Simulation summary

DFT-HSE06 run on bismuth niobate (space group C2/c), -1% equibiaxial strain in (001) finished: volume = 13.0 Å³ per atom [measured: unstrained BiNbO4 (P-1): volume = 13.55 Å³/atom (diffraction)]
DFT (LDA) run on ordered Rb0.5K0.5TlBr1.5Cl0.5 (space group Pm) finished: volume = 33.2 Å³ per atom
DFT-r2SCAN run on Pb4CdTe2Se3 (space group Cm) finished: volume = 31.0 Å³ per atom
DFT-HSE06 run on Ag3AlB8 (space group P6/mmm) finished: volume = 10.0 Å³ per atom
DFT-r2SCAN run on SiGe (space group Imm2), at 0.5 GPa finished: volume = 22.4 Å³ per atom
DFT-r2SCAN run on GdIr2Ga2 (space group I4/mmm), -2% uniaxial strain parallel to [001] finished: volume = 17.8 Å³ per atom
mBEEF run on ScRhPtPd (space group Pmmm) finished: volume = 15.2 Å³ per atom
rev-vdW-DF2 run on B2 RuAl (space group Pm-3m), -4.5% uniaxial strain along [111] finished: volume = 13.2 Å³ per atom [measured: unstrained RuAl (Pm-3m): volume = 13.39 Å³/atom (diffraction)]
r2SCAN+D3(BJ) run on MgCu4P2 (space group P42/mnm) finished: volume = 13.2 Å³ per atom
SevenNet-0 (machine-learned potential) run on AgZn2GaS4 (space group I-42m) finished: volume = 21.2 Å³ per atom
CAM-B3LYP run on KCa2TaO5 (space group Immm) finished: volume = 14.4 Å³ per atom
DFT-HSE06 run on ordered Mg0.25Cd0.75S0.25Te0.75 (space group P3m1) finished: volume = 32.1 Å³ per atom
DFT-PBEsol run on Y2O3 (space group R-3c) finished: volume = 14.3 Å³ per atom [measured: Y2O3 (Ia-3): volume = 14.89 Å³/atom (diffraction)]
r2SCAN+rVV10 run on Ti2MoNi (space group P4/mmm) finished: volume = 14.4 Å³ per atom
DFT-r2SCAN run on Ba2Pb3SnS6 (space group C2) finished: volume = 28.9 Å³ per atom
DFT-PBEsol run on Ga4AlSb5 (space group Imm2) finished: volume = 28.7 Å³ per atom